Computed values

At the r²SCAN level, Ga4GeO4 (space group I-4) shows an ε$_s$ of 10.0. At the GGA-PBEsol level, ZrTi$_2$Ni$_3$Si$_3$ (space group P3m1) (under biaxial strain of +1.5% in the (0001) plane) (remark: without LO-TO splitting) shows a highest-frequency Γ mode without LO–TO splitting of 359 cm^-1. Measurements on Mg0.25Zn0.75O (alloy, wurtzite, P63mc) find a band gap of 3.8 eV (film, 300 K, optical absorption). At the PBEsol+D3(BJ) level, MgZn$_3$O$_4$ (space group P$\bar{4}$3m) (at 4 gigapascals) shows a calculated energy band gap of 1.32 eV. In the lab, MoB (I41/amd) shows a volume of 10.23 Å³/atom (diffraction). At the PET-MAD-S 1.6 (machine-learned potential) level, β-MoB (space group Cmcm) shows an atomic volume of 10.3 Å^3/atom.